Calculated properties

Ca2SnSe4 (Pnma) | HSE06 hybrid DFT | calculated minimum direct band gap 2.65 eV | calculated band gap in the presence of spin-orbit coupling 2.53 eV | calculated direct gap Eg,dir with spin-orbit coupling included 2.53 eV
Sr2ScPt4Ge3 (P-4m2) | r2SCAN meta-GGA | Fermi-level density of states g(EF) in the presence of SOC 0.45 per eV per atom
LiCuInF6 (P4_2nm) | r2SCAN meta-GGA | net spin moment 0.00 Bohr magnetons per atom
BaCuP (P-6m2) | r2SCAN meta-GGA | atomic volume 23.3 Å³/atom
Cs5As2Cl2 (Cmce) | r2SCAN+rVV10 | Cs 5p orbital occupancy per atom 6.0 | cesium 5p band centre (filled states only, valence band top at zero) -9.91 eV | As 4s orbital occupancy per atom 1.7 | arsenic 4s band centre (filled states only, valence band top at zero) -9.78 eV | As 4p orbital occupancy per atom 4.2 | arsenic 4p band centre (filled states only, valence band top at zero) -1.60 eV
LiGaVO4 (C2/m) | r2SCAN+U | avg. Bader charge (Li) 0.91 e | avg. Bader charge (Ga) 1.99 e | avg. Bader charge (V) 2.22 e | avg. Bader charge (O) -1.28 e
Ta2Cr4Si5 (Ibam) | r2SCAN meta-GGA | mean Bader atomic volume of tantalum 13.9 Å^3 | mean Bader atomic volume of chromium 10.4 Å^3 | mean Bader atomic volume of silicon 14.7 Å^3
Cs2RbHoF6 (P2_1/c) | r2SCAN meta-GGA | electron density-of-states effective mass 0.48 m_e | Nc at room temperature 8.4e+18 cm⁻³ | spacing of the two lowest CBs 1.31 eV | hole effective mass mp* 34 m_e | effective hole mass for density of states calculations 31 m_e | NV (300 K) 4.3e+21 cm⁻³
NiP2O7 (P2_1) | r2SCAN+U | bulk modulus K 88 GPa
Rb3Tb2DyO6 (C2/m) | HSE06 hybrid DFT (remark: 4f levels left out) | calculated band gap 5.05 eV
HoHS (P-6m2) | r2SCAN shifted to the HSE06 gap | long-wavelength refractive index 2.61 | clamped-ion dielectric permittivity ε(∞) 6.81 | RI at 589 nm 2.76 | static electronic birefringence 0.030 | birefringence (λ = 589 nm) 0.059 | direct optical absorption onset E_onset at 1 μm⁻¹ 3.05 eV
calcium erbium sulfide (Pnma) | r2SCAN meta-GGA | electron density-of-states effective mass 0.56 m_e | Nc at room temperature 1.1e+19 cm⁻³ | spacing of the two lowest CBs 0.27 eV | hole effective mass mp* 0.81 m_e | effective hole mass for density of states calculations 1.3 m_e | NV (300 K) 3.7e+19 cm⁻³
LaPtZn4 (Pmma) | r2SCAN meta-GGA | Fermi-level density of states g(EF) in the presence of SOC 0.54 per eV per atom | cohesive energy including spin-orbit coupling 2.98 eV per atom
La2NiIr4As3 (P-4m2) | r2SCAN meta-GGA | La 5d orbital occupancy per atom 2.3 | normalized first moment of the occupied La 5d projected density of states about EF -3.07 eV | La 4f orbital occupancy per atom 0.2 | normalized first moment of the occupied La 4f projected density of states about EF -2.14 eV | Ni 3d orbital occupancy per atom 8.8 | normalized first moment of the occupied Ni 3d projected density of states about EF -1.95 eV
Ag3AmSe3 (R-3) | r2SCAN meta-GGA | principal EFG component Vzz at the Ag site -2.75 ×10²¹ V/m² | asymmetry parameter of the electric field gradient at Ag 0.62 | principal EFG component Vzz at the Se site 4.01 ×10²¹ V/m² | asymmetry parameter of the electric field gradient at Se 0.59
Mg14NiCrO16 (P4/mmm) | r2SCAN+U | transport spin polarization Pt 12 %
indium oxide (P6_3/mmc) | r2SCAN shifted to the HSE06 gap | refractive index at 589 nm (E ⊥ c) 2.11 | real part of the refractive index for E ∥ c at 589 nm 2.10; vs observed: In2O3 (Ia-3): refractive index 1.95 (at 1250 nm), refractive index 1.9985 (minimum-deviation prism)
YHS (P-6m2) | r2SCAN meta-GGA | mh* (ab plane) 0.20 m_e | hole eff. mass (c direction) 1.1 m_e
CuSbF5 (C2/c) | r2SCAN+U+rVV10 | abs(CQ) for Sb 404 MHz | highest nuclear quadrupole resonance frequency of antimony 121 MHz
NaLiPuCl6 (P-31c) | r2SCAN+rVV10 | hull distance 0.0 meV per atom | E_coh per atom 3.74 eV per atom | ρ_calc 3.58 g cm⁻³ | spin-orbit-corrected formation energy per atom -2.158 eV per atom
C2H12Cl2N8O10Sr (P-1) | r2SCAN+rVV10 | avg. Bader charge (Sr) 1.68 e | avg. Bader charge (C) 2.01 e | avg. Bader charge (O) -1.11 e | avg. Bader charge (N) -0.82 e | avg. Bader charge (H) 0.44 e | avg. Bader charge (Cl) 3.33 e
TaNb4Si3 (I4/mcm) | r2SCAN meta-GGA | atomic volume 16.0 Å³/atom
Y2Pt3Al (P6_3/mmc) | r2SCAN meta-GGA | mean Bader atomic volume of yttrium 14.6 Å^3 | mean Bader atomic volume of platinum 24.5 Å^3 | mean Bader atomic volume of aluminum 8.1 Å^3
BaCaGe (Pnma) | r2SCAN meta-GGA | atomic volume 33.3 Å³/atom